Task: estimate the r2SCAN+rVV10 result for CaY₂Te₃ (space group P-3m1).
Answer: bulk modulus 57 GPa

Q: What does r2SCAN give for double perovskite Ca₂ScSbO₆?
A: The lattice thermal conductivity in its best direction at 300 K by the Boltzmann equation in r2SCAN is 7.41 W/(m K).

Q: What does r2SCAN give for YFeCo (space group Imma)?
A: The formation energy is -0.07 eV per atom.

Measurements on Ge2Sb2Te5 (P-3m1) find an optical gap of 0.5 eV (hexagonal).
Task: estimate the HSE06+D3 result for hexagonal Ge2Sb2Te5 (space group P-3m1) (remark: without spin-orbit coupling).
Answer: calculated band gap 0.00 eV

Q: What does r2SCAN give for LuPtGe (space group Pnma)?
A: The least Grüneisen parameter of a zone-centre line above 50 cm⁻¹ is 0.73, the highest zone-centre line's Grüneisen parameter is 1.68, the highest zone-centre line's slope with pressure is 2.87 cm⁻¹ per GPa, the highest vibration at Γ, without the longitudinal shift is 237 cm⁻¹, the highest Raman-active line's slope with pressure is 2.87 cm⁻¹ per GPa and the bulk modulus under hydrostatic pressure is 138 GPa.

Q: What does r2SCAN give for Mn2B3 (space group Cmcm) (remark: the magnetic order is undecided)?
A: The net magnetic moment is 0.00 μB per atom.

Task: estimate the r2SCAN result for the (102) surface of chalcopyrite MgSiP₂ (space group I-42d).
Answer: surface energy 0.91 J/m²

In the lab, ZnTe (F-43m) shows a thermal conductivity of 18 W/(m K) (300 K) and a thermal conductivity of 0.18 W/(cm K) (cubic, 300 K).
Task: estimate the Boltzmann equation in PET-MAD, on a structure that the potential relaxed and DFT didn't result for ZnTe (space group F-43m) (temperature: 300).
Answer: share of the lattice thermal conductivity that is tunnelling between modes at 300 K by the Boltzmann equation in a learned potential 0.99 %, share of the heat-carrying phonons' scattering that is by four-phonon collisions at 300 K by the Boltzmann equation in a learned potential 23.9 %, free path beyond which half of the heat is carried at 300 K by the Boltzmann equation in a learned potential 728.0 nm, lattice thermal conductivity along a at 300 K by the Boltzmann equation in a learned potential 27.99 W/(m K), lattice thermal conductivity along b at 300 K by the Boltzmann equation in a learned potential 27.99 W/(m K) and lattice thermal conductivity along c at 300 K by the Boltzmann equation in a learned potential 27.99 W/(m K)

Task: estimate the r2SCAN result for Zr₆AgIn (space group Fm-3m).
Answer: volume 21.8 Å³ per atom

Task: estimate the r2SCAN result for BaGa₂O₄ (space group P6₃).
Answer: volume 15.8 Å³ per atom

Q: What does rev-vdW-DF2 give for W₂N (space group I4₁/amd)?
A: The calculated band gap is 0.00 eV.

Q: What does r2SCAN give for the (01-12) surface of η-Hf₃N₂ (space group R-3m)?
A: The surface energy is 2.47 J/m².

Q: What does time-dependent r2SCAN give for Ti3CrAl2 (space group Cmmm)?
A: The main peak of electron energy loss by TDDFT is 17.4 eV.

Task: estimate the Boltzmann equation in r2SCAN result for Mg8ZnN6 (space group P63/mcm).
Answer: share of the lattice thermal conductivity that is tunnelling between modes at 300 K by the Boltzmann equation in r2SCAN 11.02 %, ratio of the best direction's lattice thermal conductivity to the worst's at 300 K by the Boltzmann equation in r2SCAN 1.44, lattice thermal conductivity in its worst direction at 300 K by the Boltzmann equation in r2SCAN 5.82 W/(m K), mean width of the phonons, as a share of their frequency, at 300 K by the Boltzmann equation in r2SCAN 2.73 %, mean lattice thermal conductivity at 300 K by the Boltzmann equation in r2SCAN 6.67 W/(m K) and mean lattice thermal conductivity in r2SCAN at 300 K in grains of 50 nm 3.9 W/(m K)

Task: estimate the r2SCAN result for Na₃Nb₁₂O₃₁ (space group Pm).
Answer: volume 12.9 Å³ per atom

Task: estimate the anisotropic Eliashberg theory in r2SCAN result for VMo₅B₄ (space group P4/m).
Answer: superconducting temperature by anisotropic Eliashberg theory in r2SCAN, with any correction for spin-orbit coupling 3.6 K

Task: estimate the Meep, on r2SCAN+U with the gap of HSE06 result for delafossite AgFeO2 (space group R-3m).
Answer: wire-grid extinction ratio at 248 nm 45.8 dB and wire-grid transmittance at 248 nm 38 %

Q: What does r2SCAN+U give for NiAs₂O₆ (space group P-31m)?
A: The calculated least direct gap is 3.76 eV and the calculated band gap with spin-orbit coupling is 3.41 eV.

Task: estimate the r2SCAN result for rhodochrosite (MnCO₃) (space group R-3c).
Answer: net magnetic moment 0.00 μB per atom

Q: What does r2SCAN give for SrGa₂S₄ (space group Cccm)?
A: The volume is 23.9 Å³ per atom.

Task: estimate the rev-vdW-DF2 result for AsSe₂ (space group P2₁).
Answer: calculated band gap 0.32 eV

Q: What does r2SCAN+U give for LaCu₇O₁₂ (space group Im-3)?
A: The calculated band gap is 0.60 eV.

Task: estimate the r2SCAN result for the (3-2-12) surface of Sr₆CdZr(BO₃)₆ (space group R-3).
Answer: ionization potential 5.90 eV

Q: What does r2SCAN, for the best-conducting or the mean polarisation give for Ta₅S₂ (space group I4/mmm) (remark: above a zero of ε1 at 2.81 eV that is too damped to count)?
A: The energy of the lowest plasmon for the best-conducting or the mean polarisation is 22.64 eV.